First-principles data

Formula	Space group	Case	experiment	Theory	Remark	Result
AuCu3-type YTl3	-	-	-	WC	-	ΔEf -0.32 eV atom⁻¹
Rb2WO4	C2/m, monoclinic	+0.75% biaxial strain parallel to (001)	-	PBEsol	-	longest O–neighbour distance in the first coordination sphere 1.785 Å; εzz (z normal to the (001) plane) -0.351 %
TaSnTe4	P-6m2, hexagonal	-	-	LDA	-	D(E) averaged from about 0.2 eV below to about 0.2 eV above EF 0.843 states/eV per atom
SnGeSe2	Pmn21	+3.6% biaxial strain in the (010) plane	-	rev-vdW-DF2	-	cell volume per atom 26.8 Å3/atom
As2CoAlO6	Pmm2	-	-	LDA	-	maximum local spin moment 2.797 μ_B
PtPbCSn	P3m1	-	-	MACE-MPA-0 (machine-learned potential)	-	VRH shear modulus G 16.69 GPa; Young's modulus (Voigt–Reuss–Hill average) 46.06 GPa; C11 85.91 GPa; C12 43.79 GPa; C13 44.21 GPa; C33 155.4 GPa
Fe3Ni3Si2	Pmmm	-2% biaxial strain in the (100) plane	-	PBE	-	longest Fe–neighbour distance in the first coordination sphere 2.514 Å; εzz (z normal to the (100) plane) 2.727 %
BiO2	P42/mnm, tetragonal	ε_[001] = +2.4%, uniaxial	-	r2SCAN	-	a-axis lattice constant 5.063 Å; c-axis lattice parameter 3.624 Å; crystal density 8.614 g cm⁻³; mean nearest-neighbour distance 2.218 Å; minimum first-shell distance around Bi 2.218 Å; longest Bi–neighbour distance in the first coordination sphere 2.267 Å
willemite-II Si3N4	-	-	Si3N4 (P63/m): highest zone-centre phonon = 1047 cm⁻¹ (Raman)	PBEsol	without LO-TO splitting	ω_max(Γ) 921 cm⁻¹
CdI2-type MgCl2	-	ε_biax = +1.5% in the (0001) plane, all other strains zero	-	rVV10	without LO-TO splitting	ω_max(Γ) 320 cm⁻¹
MoTe2	-	freestanding sheet	-	HSE06	-	electron affinity (EA) 3.64 eV
BiGe2SbTe5	P3m1	-	-	rev-vdW-DF2	-	electron effective mass m* 0.10 m₀
K2CdF2I2	P4/mmm, tetragonal	-	-	rev-vdW-DF2	-	computed band gap Eg 2.35 eV
chalcopyrite CuInSe2	I-42d	-1% uniaxial strain along [001]	-	r2SCAN	-	strain energy 0.296 meV atom⁻¹; tension-positive uniaxial stress -0.381 GPa
TlGaTe2	P-6m2, hexagonal	-	-	PBE+D3	-	D(E) averaged from about 0.2 eV below to about 0.2 eV above EF 0.098 states/eV per atom
Mg2Pb	Fm-3m	+3% uniaxial strain along [001]	-	WC+SOC	-	D(E) averaged from about 0.2 eV below to about 0.2 eV above EF 0.151 states/eV per atom; mean carrier speed at the Fermi energy 5.199 10⁵ m/s
Cd5ZnSe6	R3, rhombohedral	-	-	LDA	-	electron effective mass m* 0.03 m₀
rutile CuF2	P42/mnm, tetragonal	-	-	PBEsol	-	magnetic moment per atom 0.00 μB per atom
PbMgSeTe	P3m1, trigonal	-	-	PET-OMAD-S (machine-learned potential)	without LO-TO splitting	ω_max(Γ) 270 cm⁻¹
EuScMn4P4	P2/m, monoclinic	-	-	SevenNet-0 (machine-learned potential)	-	VRH shear modulus G 49.90 GPa; Young's modulus (Voigt–Reuss–Hill average) 126.5 GPa; νH 0.268; vL (polycrystal) 5.299 km s⁻¹; shear sound speed (polycrystalline) 2.984 km s⁻¹; Debye temperature derived from elastic moduli 392.1 K
FeCoNi	I4mm, tetragonal	at a pressure of 12 GPa	Fe0.3333Co0.3333Ni0.3333 (alloy, Fm-3m) at ambient pressure: saturation moment per atom = 1.7 μB (5 K, SQUID magnetometry)	PBE	-	magnetic moment per atom 1.58 μB per atom
vacancy-ordered double perovskite Cs2PdCl6	-	-	-	GW (G₀W₀@PBE)	-	computed band gap Eg 3.90 eV
Sr2HfTiO6	P4/mmm, tetragonal	ε_[100] = +1%, uniaxial	-	r2SCAN	doubtful	directionally averaged hole effective mass (harmonic mean) 1.247 m₀
Cd7S5Se2	R3m, rhombohedral	ε_[1-100] = +2%, uniaxial	-	PBEsol	-	average transverse strain -0.721 %
Hf4AuAgAl6	C2/m, monoclinic	-	-	PBEsol	-	minimum first-shell distance around Ag 2.602 Å; longest Ag–neighbour distance in the first coordination sphere 2.608 Å
MgCd4O5	R-3m	-	-	MACE-MPA-0 (machine-learned potential)	without LO-TO splitting	ω_max(Γ) 461 cm⁻¹
MgCdO2	P3m1	-	-	MACE-MPA-0 (machine-learned potential)	-	VRH shear modulus G 30.25 GPa; Young's modulus (Voigt–Reuss–Hill average) 81.80 GPa; C11 128.9 GPa; C12 65.85 GPa; C13 68.50 GPa; C33 175.9 GPa
Sb4Se3Te3	Pmn21	-	-	HSE06@PBE	-	computed minimum direct band gap 0.741 eV
Ba2PbZrO6	P4/mmm, tetragonal	-	-	PBE	-	computed band gap Eg 1.54 eV
LiC	Immm, orthorhombic	-	volume = 11.99 Å³/atom (diffraction)	PBE	-	cell volume per atom 11.9 Å3/atom
SiGe	P3m1, trigonal	-	Si0.5Ge0.5 (diamond-type random alloy, Fd-3m): highest zone-centre phonon = 490 cm⁻¹ (film, 300 K, Raman scattering)	PBEsol	without LO-TO splitting	ω_max(Γ) 481 cm⁻¹
Hf2Zr2Si3Ge	Pm, monoclinic	-2.4% biaxial strain parallel to (001)	-	PET-MAD-S 1.6 (machine-learned potential)	-	strain energy 15.21 meV atom⁻¹; mean biaxial stress (tension positive) -6.080 GPa